Computed values

rhombohedral silver indium sulfide AgInS2 (space group R-3m); r²SCAN; volume per atom 24.0 Å³ per atom; vs expt.: AgInS2 (Pna21): volume = 24.22 Å³/atom (diffraction)
CaPd2GaSi (space group P4/nmm); r²SCAN; volume per atom 18.1 Å³ per atom
monoclinic C8H15F3N4O4 (space group P21); r2SCAN+rVV10; volume per atom 8.7 Å³ per atom
orthorhombic lanthanum nickel antimonide La3Ni4Sb4 (space group Immm); r²SCAN; volume per atom 22.4 Å³ per atom
Ti5GaTe2 (space group I4/mcm); r²SCAN; volume per atom 17.5 Å³ per atom
orthorhombic intermetallic Sr4Ag3In (space group Pmm2); r²SCAN; volume per atom 32.8 Å³ per atom
NbNi4Al5 (space group P4/mmm); r²SCAN; volume per atom 12.7 Å³ per atom
Hg2OCl (space group C2/c); r2SCAN+rVV10; volume per atom 22.2 Å³ per atom; vs expt.: volume = 20.19 Å³/atom (diffraction)
C21H15BrO (space group P-1); r2SCAN+rVV10; volume per atom 10.0 Å³ per atom
Ca2Rh3In (space group R-3m); r²SCAN; volume per atom 19.1 Å³ per atom
C6H11Cl3O2 (space group P21); r2SCAN+rVV10; volume per atom 10.0 Å³ per atom; vs expt.: volume = 10.74 Å³/atom (293 K, diffraction)
Zr3Ru4Zn (space group P4/mmm); r²SCAN; volume per atom 16.3 Å³ per atom
tetragonal intermetallic MoNi6Pd (space group P4/mmm); r²SCAN; volume per atom 11.6 Å³ per atom
orthorhombic barium silver fluoride BaAg3F6 (space group Cmmm); r²SCAN; volume per atom 18.1 Å³ per atom
rhombohedral intermetallic YAg2Zn9 (space group R-3m); r²SCAN; volume per atom 15.8 Å³ per atom
triclinic C8H10Br2N6Zn (space group P-1); r2SCAN+rVV10; volume per atom 11.6 Å³ per atom
B2 LuMg (space group Pm-3m); r²SCAN; volume per atom 25.7 Å³ per atom; vs expt.: volume = 25.33 Å³/atom (diffraction)
BaAgCrTe3 (space group P21/m); r2SCAN+rVV10; volume per atom 28.8 Å³ per atom
triclinic C15H20Cl2SiZr (space group P-1); r2SCAN+rVV10; volume per atom 10.4 Å³ per atom
C10H9ClN2O4 (space group P21); r2SCAN+rVV10; volume per atom 9.8 Å³ per atom
tetragonal lanthanum bismuth nitride La7Bi3N2 (space group I4/mmm); r2SCAN+rVV10; volume per atom 28.6 Å³ per atom
rhombohedral tantalum vanadium antimonide Ta3V3Sb2 (space group R32); r²SCAN; volume per atom 16.6 Å³ per atom
monoclinic yttrium tungsten boride YWB3 (space group P21/m); r²SCAN; volume per atom 11.5 Å³ per atom
tetragonal intermetallic Ni2AuAl2 (space group P4/mbm); r²SCAN; volume per atom 13.1 Å³ per atom